First-principles data

crystal, space group, system, functional, remark, result, measured
Ba1 Mg1 O1 S1, P6₃mc, -, PBEsol+D3(BJ), -, incompressibility 63 GPa, -
Ca2 P1, Pnnm, on the lattice of Sr2P, DFT (PBEsol), -, electronic density of states near the Fermi level (within about 0.2 eV) 0.920 states/eV per atom; directionally averaged bare plasma frequency 2.301 eV; ρ0λ averaged over transport directions 26.32 10⁻¹⁶ Ω m², -
Ir3 Mo1 Ru3 Ti1, P4mm, -, DFT (PBEsol), -, incompressibility 320 GPa, -
Ga1 Ir1, Pnma, -, DFT (PBEsol), -, cell volume per atom 14.7 Å^3/atom, Ga1 Ir1 (Pm-3m): volume = 13.55 Å³/atom (diffraction)
Hf1 Pt1 Se8 Sn1 Ti1, P2/m, -, BEEF-vdW, doubtful: it relaxed to a cell whose proportions differ from the given one's by over 8%, E_form -0.70 eV per atom, -
Ge4 Si1 Sn3, Cm, at 2 GPa, HSE06 hybrid DFT, -, theoretical bandgap energy 0.00 eV, -
ScInN2, R-3m, +2.4% biaxial strain in the (0001) plane, HSE06 hybrid DFT, -, theoretical bandgap energy 2.93 eV, -
K1 La1 O4 Rb1 Y1, P2/m, -, CAM-B3LYP, -, cell volume per atom 18.0 Å^3/atom, -
cubic CeO₂, -, +3% shear strain between [001] and [110], r2SCAN meta-GGA, -, nearest-neighbor distance averaged over all atoms 2.324 angstrom; minimum first-shell coordination distance d_min of Ce 2.324 angstrom; longest center-to-vertex distance in the Ce coordination polyhedron 2.385 angstrom, -
LiAl2BiO6, R3, -, r2SCAN meta-GGA, -, average electronic part of the relative permittivity 4.321; long-wavelength refractive index n∞ averaged over polarisation directions 2.079, -
CsKS, R-3m, -, SCAN, -, theoretical smallest direct gap 2.628 eV, -
Cd1 Cl1 O2 Sb1, P2₁/m, -, r2SCAN meta-GGA, -, E_form -1.42 eV per atom, -
sinoite (Si₂N₂O), -, +1.6% biaxial strain in the (100) plane, r2SCAN meta-GGA, -, theoretical smallest direct gap 5.406 eV, -
MgCd3F8, Immm, -, SevenNet-l3i5+D3(BJ) (machine-learned potential), -, cell volume per atom 14.5 Å^3/atom, -
Ba1 Ca2 La1 Ni1, P4/mmm, -, MACE-MPA-0 (machine-learned potential), -, frequency of the lowest Γ-point optical mode (negative values denote imaginary frequencies) 32.74 cm^-1, -
Ag2 Ge1 S3, Cc, -0.5% biaxial strain in the (010) plane, HSE06 hybrid DFT, -, frequency of the lowest Γ-point optical mode (negative values denote imaginary frequencies) 25.22 cm^-1, -
Mg1 Se1, P4₂/mnm, -, DSH, -, theoretical smallest direct gap 4.572 eV, "Mg1 Se1 (zincblende, F-43m): band gap = 4.0 eV"
NaBiTi2O6, P4mm, -, SevenNet-0 (machine-learned potential), -, cell volume per atom 13.5 Å^3/atom, -
Hg1 Pb2 Se6 Sn3, C2/m, -2% uniaxial strain along [010], HSE06 hybrid DFT, -, cell volume per atom 27.9 Å^3/atom, -
Ce3 In1 N1, Pm-3m, -, PBEsol+SOC, -, magnetic moment per atom 0.36 μB/atom, -
Ag1 In1 S1 Se1, I2₁2₁2₁, -, DFT (PBEsol), without LO-TO splitting, highest phonon wavenumber at q = 0 (without LO–TO splitting) 300 cm^-1, -
Ag2 Na1 Rb1 Se2, P-3m1, -, r2SCAN meta-GGA, -, cell volume per atom 25.6 Å^3/atom, -
Ir1 Ni2 Ru1 Si2, P4mm, -, TPSS, -, theoretical bandgap energy 0.00 eV, -
Ge2 Ir3 Mn3 Mo3 Si1, Imm2, -, DFT (PBEsol), doubtful, magnetic moment per atom 0.53 μB/atom, -